We ran HSE on CsBaFe2Br8 (P1) and found that its sizes of the largest moments within atomic spheres (Fe) is 3.92 μB and its sizes of the largest moments within atomic spheres (Br) is 0.16 μB.
In the lab, CoV2O6 (C2/m) shows an ordered moment of 4.77 μB (for Co, including a large orbital part, at 4 K, by neutron diffraction, on a powder). We ran HSE on α-CoV2O6 and found that its sizes of the largest moments within atomic spheres (Co) is 2.59 μB.
We ran HSE on V2O3F (C2) and found that its sizes of the largest moments within atomic spheres (V) is 1.50 μB.
Measurements on NiSO4 (CrVO4 type, Cmcm) find an ordered moment of 2.1 μB (for Ni, neutron diffraction). We ran HSE on NiSO4 (P21/m) and found that its sizes of the largest moments within atomic spheres (Ni) is 1.73 μB.
When Ba3Mn2HfO9 (P63/mmc) is calculated with HSE, the sizes of the largest moments within atomic spheres (Mn) is 2.62 μB.
We ran HSE on BiNiF5 (C2/c) and found that its sizes of the largest moments within atomic spheres (Ni) is 1.75 μB.
We ran HSE on CsMnSn3O8 (P1) and found that its sizes of the largest moments within atomic spheres (Mn) is 3.35 μB.
When FeIrBr6 (P-31c) is calculated with HSE, the sizes of the largest moments within atomic spheres (Fe) is 4.05 μB.
When Tl2MgNiF6 (Fm-3m) is calculated with HSE, the sizes of the largest moments within atomic spheres (Ni) is 1.78 μB.
In the lab, Mn2FeO4 (alloy, I41/amd) shows an ordered moment of 4.65 μB (for Mn, 10 K, neutron powder diffraction). We ran HSE on Mn2FeO4 (C2/m) and found that its sizes of the largest moments within atomic spheres (Mn) is 4.08 μB, its sizes of the largest moments within atomic spheres (Fe) is 3.77 μB and its sizes of the largest moments within atomic spheres (O) is 0.11 μB.
We ran HSE on ordered Ba0.5Sr0.5CuO2 (Amm2) and found that its sizes of the largest moments within atomic spheres (Cu) is 0.66 μB.
When CuPdO2 (Pmmm) is calculated with HSE, the sizes of the largest moments within atomic spheres (Cu) is 0.68 μB.
We ran HSE on SnV3O8 (P1) and found that its sizes of the largest moments within atomic spheres (V) is 0.81 μB.
When Fr2Fe2Cl7 (Cm) is calculated with HSE, the sizes of the largest moments within atomic spheres (Fe) is 3.93 μB and the sizes of the largest moments within atomic spheres (Cl) is 0.15 μB.
We ran HSE on LiCa2IrO6 (P21/c) and found that its sizes of the largest moments within atomic spheres (Ir) is 0.79 μB and its sizes of the largest moments within atomic spheres (O) is 0.22 μB.
When LaRh4O8 (C2/m) is calculated with HSE, the sizes of the largest moments within atomic spheres (Rh) is 0.22 μB and the sizes of the largest moments within atomic spheres (O) is 0.14 μB.